{"formula": "Ga2TeSe", "sg": "P-6m2", "case": "+2.4% uniaxial strain along [11-20], other dimensions held", "xc": "PET-OMAD-S+D3(BJ) (machine-learned potential)", "frequency of the lowest Γ-point optical mode (negative values denote imaginary frequencies) [cm^-1]": 23.94}
{"formula": "Cu3Se2", "sg": "R32", "xc": "MACE-MPA-0 (machine-learned potential)", "frequency of the lowest Γ-point optical mode (negative values denote imaginary frequencies) [cm^-1]": 86.09}
{"formula": "ordered Zr0.5Ti0.5NiGe2", "sg": "P4mm, No. 99", "case": "under 10 GPa pressure", "xc": "PBEsol", "D(E) averaged from about 0.2 eV below to about 0.2 eV above EF [states/eV per atom]": 0.655}
{"formula": "Cd3SSeTe", "sg": "Imm2, No. 44", "case": "at the lattice parameters of Hg3SSeTe", "xc": "PBEsol", "remark": "without LO-TO splitting", "ω_max(Γ) [cm^-1]": 236}
{"formula": "Zn2NiCoZr2Sc2", "sg": "I4mm, No. 107", "case": "under 4 GPa pressure", "xc": "r²SCAN", "atomic volume [A^3/atom]": 16.5}
{"formula": "PbS", "sg": "P2_1/m, No. 11", "xc": "LDA", "atomic volume [A^3/atom]": 27.0, "measured": "PbS (Fm-3m): volume 26.15 Å³/atom (diffraction)"}
{"formula": "YSH", "sg": "P63/mmc", "case": "-1% biaxial strain in the (11-20) plane", "xc": "r²SCAN", "strain energy [meV atom⁻¹]": 2.071, "average in-plane stress (σxx + σyy)/2 (tensile > 0) [GPa]": -2.229}
{"formula": "ilmenite-type ZnSnO3", "sg": "R-3", "xc": "HSE06", "E_f [eV atom⁻¹]": -1.57}
{"formula": "LaYPt2B2N2", "sg": "P4mm", "xc": "PET-OMat-S (machine-learned potential)", "elastic stiffness coefficient c44 [GPa]": 78.20, "νH": 0.301, "polycrystalline longitudinal sound velocity [km s⁻¹]": 5.332, "aggregate shear-wave velocity VS [km s⁻¹]": 2.848, "Debye temperature ΘD from the average sound velocity [K]": 393.1}
{"formula": "CaSiN2", "sg": "I-42d, No. 122", "case": "under 15 GPa pressure", "xc": "mBEEF", "computed direct band gap [eV]": 4.818, "measured": "CaSiN2 (orthorhombic, Pbca) at ambient pressure: optical gap 4.16 eV (powder, diffuse reflection spectrum)"}
{"formula": "Zn2CuZr3", "sg": "P4/mmm, No. 123", "xc": "r²SCAN", "E_f [eV atom⁻¹]": -0.24}
{"formula": "Co2RuZrC", "sg": "P4/mmm, No. 123", "xc": "HSE06", "ω_max(Γ) of the simulation cell [cm^-1]": 854.0}
{"formula": "Sn3HfSe8", "sg": "P-3m1, No. 164", "xc": "r2SCAN+D3(BJ)", "atomic volume [A^3/atom]": 26.2}
{"formula": "Au2MgSiSe2Te2", "sg": "C2", "xc": "AM05", "atomic volume [A^3/atom]": 27.0}
{"formula": "Ti4Fe", "sg": "I4/m", "xc": "vdW-DF-cx", "atomic volume [A^3/atom]": 15.0}
{"formula": "CoMn", "sg": "Pm-3m, No. 221", "case": "+3.6% biaxial (110) strain at constant perpendicular cell length", "xc": "MEAM (force field)", "strain energy [meV atom⁻¹]": 32.86, "average in-plane stress (σxx + σyy)/2 (tensile > 0) [GPa]": 11.70}